Calculated properties

crystal & space group & system & functional & remark & result & experiment \\
\hline
calcium copper tin oxide (CaCu3Sn4O12) & Im-3, No. 204 & - & HSE & - & calculated largest energy gap near the Fermi level 3.160 eV; calculated energy of the lowest unoccupied state relative to the highest occupied state 3.160 eV; largest local magnetic moment (spin contribution) 0.747 μB & - \\
palladium telluride (Pd3Te2) & R32, No. 155 & (0001) face, d_slab = 5.3 Å & SG4 & - & electron work function 4.48 eV & - \\
cesium palladium hydride (Cs3PdH5) & P4/mbm, No. 127 & neutral Vac_Cs (10-fold site), 36-atom supercell & mBEEF & doubtful & net spin magnetic moment per cell 1 μB & - \\
FeSi-type RuSi & P213 & Ca substituting for Ru, 1 in 16 & HSE & - & calculated largest energy gap near the Fermi level 0.514 eV; calculated energy of the lowest unoccupied state relative to the highest occupied state 0.514 eV & undoped RuSi (P213): band gap = 0.31 eV (activated resistivity) \\
CoPd intermetallic & P-6m2, No. 187 & (11-20) face, d_slab = 4.0 Å & HSE12s & - & calculated E_g 0.00 eV & bulk Pd0.5Co0.5 (alloy): band gap = 0 eV (metallic, no gap) \\
yttrium copper silicide (YCuSi) & P63/mmc, No. 194 & Sc_Y, on 1 of 8 sublattice sites & PET-OMAD-S (machine-learned potential) & - & ΔE_sub 0.31 eV & - \\
HfPd3Te7Se & P3m1, No. 156 & Pt_Pd (site 3 of 3), on 1 of 9 sublattice sites & MACE-MPA-0 (machine-learned potential) & doubtful: it includes the strain energy of another functional's geometry & ΔE_sub -0.27 eV & - \\
chromium gallium nitride (Cr2GaN) & R3m, No. 160 & (11-20) face, d_slab = 8.5 Å & GAM & doubtful: the cells may be in different spin or electronic states, so their differences needn't come from the stated change & electron work function 4.02 eV & - \\
Hf2AlN MAX phase & - & (11-20) face, d_slab = 7.9 Å & r2SCAN+SOC & doubtful: it includes the strain energy of another functional's geometry & surface energy 2.16 J m⁻² & - \\
V6RhPd intermetallic & Pm-3, No. 200 & neutral C_i, 32-atom supercell & HSE & - & density of states within about 0.4 eV of the Fermi energy 0.741 states/eV per atom & - \\
GeSi13C2 & Cm & neutral O interstitial, 32-atom cell, from the pure elements & GGA-PBEsol & - & energy of formation -3.14 eV & - \\
Ta2AlC MAX phase & - & Mo_Ta, on 1 of 16 sublattice sites & r2SCAN+rVV10 & - & density of states within about 0.4 eV of the Fermi energy 0.315 states/eV per atom & - \\